{"compound": "zinc blende Sn0.5Ge0.5", "method": "RPBE", "remark": "without LO-TO splitting", "top zone-centre optical mode [1/cm]": 214}
{"compound": "cubic Tl2SiF6", "space_group": "Fm-3m", "system": "-3% (111) biaxial strain", "measured": "unstrained Tl2SiF6 (Fm-3m): highest zone-centre phonon = 690 cm⁻¹ (powder, ATR infrared spectroscopy)", "method": "GGA-PBEsol", "remark": "without LO-TO splitting", "top zone-centre optical mode [1/cm]": 705}
{"compound": "monoclinic TiPtS2Se2", "space_group": "P2/m", "method": "PBE+D3(BJ)", "remark": "without LO-TO splitting", "top zone-centre optical mode [1/cm]": 321}
{"compound": "MoTe2", "system": "sheet, +0.5% biaxial strain in its plane", "method": "LDA", "remark": "without LO-TO splitting", "top zone-centre optical mode [1/cm]": 299}
{"compound": "wurtzite InSb", "space_group": "P63mc", "measured": "InSb (zincblende, F-43m): highest zone-centre phonon = 179.6 cm⁻¹ (300 K, polarized micro-Raman)", "method": "r²SCAN", "remark": "without LO-TO splitting", "top zone-centre optical mode [1/cm]": 176}
{"compound": "trigonal TiSiO4", "space_group": "P321", "method": "MACE-MPA-0 (machine-learned potential)", "remark": "without LO-TO splitting", "top zone-centre optical mode [1/cm]": 1123}
{"compound": "tetragonal ordered Sr0.5Ca0.5SnO3", "space_group": "P4/mmm", "method": "rigid-ion Morse (force field)", "remark": "without LO-TO splitting", "top zone-centre optical mode [1/cm]": 783}
{"compound": "rock salt InN", "measured": "InN (F-43m): highest zone-centre phonon = 457 cm⁻¹ (film, Raman scattering)", "method": "WC", "remark": "without LO-TO splitting", "top zone-centre optical mode [1/cm]": 269}
{"compound": "CuPt-ordered InGaP2", "space_group": "R3m", "system": "+0.75% biaxial strain in the (0001) plane", "measured": "unstrained InGaP2 (alloy, F-43m): highest zone-centre phonon = 372 cm⁻¹ (infrared transmission)", "method": "GGA-PBE", "remark": "without LO-TO splitting", "top zone-centre optical mode [1/cm]": 336}
{"compound": "2H-GaSb", "measured": "GaSb (zinc blende, F-43m): highest zone-centre phonon = 225.6 cm⁻¹ (Raman scattering)", "method": "GGA-PBEsol", "remark": "without LO-TO splitting", "top zone-centre optical mode [1/cm]": 221}
{"compound": "orthorhombic LiScSTe", "space_group": "Pmm2", "system": "-1% (001) biaxial strain", "method": "PET-OMat-S (machine-learned potential)", "remark": "without LO-TO splitting", "top zone-centre optical mode [1/cm]": 402}
{"compound": "orthorhombic MgZr2O5", "space_group": "Cmcm", "method": "rigid-ion Morse (force field)", "remark": "without LO-TO splitting", "top zone-centre optical mode [1/cm]": 899}
{"compound": "cubic Na3Sb", "space_group": "Fm-3m", "method": "GGA-PBEsol", "remark": "without LO-TO splitting", "top zone-centre optical mode [1/cm]": 166}
{"compound": "cubic ordered Ge0.125Si0.875", "space_group": "P-43m", "system": "-0.75% (001) biaxial strain", "method": "LDA", "remark": "without LO-TO splitting", "top zone-centre optical mode [1/cm]": 509}
{"compound": "orthorhombic NbW", "space_group": "Cmmm", "system": "uniaxially strained by +0.75% along [010]", "method": "GGA-PBE", "remark": "without LO-TO splitting", "top zone-centre optical mode [1/cm]": 225}
{"compound": "tetragonal ordered Si0.5Ge0.25Sn0.25", "space_group": "P-4m2", "system": "under biaxial strain of +2% in the (001) plane, other dimensions fixed", "method": "revPBE", "remark": "without LO-TO splitting", "top zone-centre optical mode [1/cm]": 344}
{"compound": "orthorhombic ordered Si0.5Sn0.5", "space_group": "Pmma", "system": "-1.2% (100) biaxial strain", "method": "vdW-DF-C09", "remark": "without LO-TO splitting", "top zone-centre optical mode [1/cm]": 415}
{"compound": "rock salt TlI", "measured": "TlI (CsCl type, Pm-3m): zone-centre TO phonon = 52 cm⁻¹", "method": "GGA-PBE", "remark": "without LO-TO splitting", "top zone-centre optical mode [1/cm]": 42}
{"compound": "ordered In0.5Ga0.5S", "system": "2D form, using the InGaSe2 cell parameters", "method": "GGA-PBEsol", "remark": "without LO-TO splitting", "top zone-centre optical mode [1/cm]": 294}
{"compound": "FeBr2", "system": "2D form, strained +2% along both in-plane axes", "method": "MACE-MPA-0 (machine-learned potential)", "remark": "without LO-TO splitting", "top zone-centre optical mode [1/cm]": 191}
{"compound": "orthorhombic Ti2CSi", "space_group": "Pmm2", "method": "MACE-MPA-0 (machine-learned potential)", "remark": "without LO-TO splitting", "top zone-centre optical mode [1/cm]": 434}
{"compound": "tetragonal ordered Hf0.5Zr0.5GeO4", "space_group": "I-4", "method": "MACE-MPA-0+D3(BJ) (machine-learned potential)", "remark": "without LO-TO splitting", "top zone-centre optical mode [1/cm]": 743}
{"compound": "tetragonal Cu2PbGeS4", "space_group": "I-4", "system": "-1.2% (001) biaxial strain", "method": "r²SCAN", "remark": "without LO-TO splitting", "top zone-centre optical mode [1/cm]": 347}
{"compound": "rock salt CsCl", "measured": "CsCl (Pm-3m): highest zone-centre phonon = 101 cm⁻¹ (film, far-infrared transmission)", "method": "r²SCAN", "remark": "without LO-TO splitting", "top zone-centre optical mode [1/cm]": 102}